Task: estimate the r²SCAN+SOC result for PbSi7 (No. 6).
Answer: computed bandgap energy 0.00 eV

Task: estimate the HSEsol result for magnesium metastannate (No. 155) (using the CdSnO3 cell parameters).
Answer: computed bandgap energy 2.96 eV
Experimentally, MgSnO3 (phase not stated) has an optical gap of 3.38 eV (film, direct allowed, spray-deposited from 1:1 Mg:Sn solution, annealed at 500 C, Tauc plot).

Task: estimate the HSE06@PBE result for a nanosheet of molybdenum ditelluride.
Answer: computed bandgap energy 1.58 eV

Task: estimate the r²SCAN result for MoN (P63/mmc) (+0.8% biaxial strain in the (0001) plane).
Answer: computed bandgap energy 0.00 eV
As measured, unstrained MoN (P63mc) has a band gap of 0 eV (a metal, no gap).